Computed values

scheelite-type SrMoO4 in I41/a; PBEsol (remark: without LO-TO splitting); top zone-centre optical mode 882 cm^-1 [measured: highest zone-centre phonon = 886 cm⁻¹ (powder, FT-Raman)]
ζ′-SnAu5, -0.75% [0001] uniaxial strain; CHGNet 0.3.0 (machine-learned potential) (remark: without LO-TO splitting); top zone-centre optical mode 60 cm^-1
Zn2Au2La in I4/mmm, No. 139, ε = +1.5% along [001], all other strain components zero; HSE06 (remark: without LO-TO splitting); top zone-centre optical mode 152 cm^-1
CaSi2 in P6/mmm, No. 191, at the lattice parameters of BaSi2; PBEsol (remark: without LO-TO splitting); top zone-centre optical mode 433 cm^-1 [measured: unstrained CaSi2 (layered Zintl phase, R-3m): highest zone-centre phonon = 415 cm⁻¹ (powder, Raman spectroscopy)]
BiPb2YO6 in C2/m, No. 12; r²SCAN (remark: without LO-TO splitting); top zone-centre optical mode 664 cm^-1
InCu4La in F-43m, No. 216; vdW-DF3-opt1 (remark: without LO-TO splitting); top zone-centre optical mode 226 cm^-1
AuAl in P-6m2; r²SCAN (remark: without LO-TO splitting); top zone-centre optical mode 238 cm^-1
Fe2CoMn2Ni in P4mm, on the lattice of Fe2CoPt2Ni; r²SCAN (remark: without LO-TO splitting); top zone-centre optical mode 277 cm^-1
zinc-blende MgTe, ε_biax = -0.8% in the (001) plane; PBEsol (remark: without LO-TO splitting); top zone-centre optical mode 242 cm^-1 [measured: unstrained MgTe (phase not stated): zone-centre TO phonon = 235 cm⁻¹ (300 K, Raman spectroscopy)]
Mg5Y in Cmmm, +3.6% shear strain between [001] and [100]; HSE12s (remark: without LO-TO splitting); top zone-centre optical mode 238 cm^-1
HfSc2MgN4 in P2/m, No. 10, +2% [100] uniaxial strain; r²SCAN (remark: without LO-TO splitting); top zone-centre optical mode 678 cm^-1
Ta2ScLuO8 in C2, No. 5; MACE-MPA-0 (machine-learned potential) (remark: without LO-TO splitting); top zone-centre optical mode 791 cm^-1
NiLaAs in P63/mmc, No. 194; HSE06 (remark: without LO-TO splitting); top zone-centre optical mode 217 cm^-1
TlPbGaF6 in P3; PET-MAD-S 1.6 (machine-learned potential) (remark: without LO-TO splitting); top zone-centre optical mode 516 cm^-1
Al3In4As2Sb5 in R3m, No. 160, ε = +3% along [0001], all other strain components zero; r²SCAN (remark: without LO-TO splitting); top zone-centre optical mode 333 cm^-1
Bi2O3 in R-3c, No. 167; r2SCAN+D4 (remark: without LO-TO splitting); top zone-centre optical mode 536 cm^-1